Simulation summary

## NiPt (R-3m, No. 166)
GGA-PBEsol results
net magnetization: 0.48 μB per atom
experimental value: Ni0.5Pt0.5 (alloy, Fm-3m): saturation moment per atom 0.22 μB (average moment per atom)

## FeNbAs2Cl2 (P-6m2), +1% biaxial strain in the (0001) plane
vdW-DF-cx results
net magnetization: 0.06 μB per atom

## layered Li2MnO3
DFT-LDA results
net magnetization: 0.00 μB per atom

## CdMnSe2 (Pm, No. 6), biaxially strained by +3% in the (100) plane, cell otherwise fixed
GGA-PBEsol results
net magnetization: 0.00 μB per atom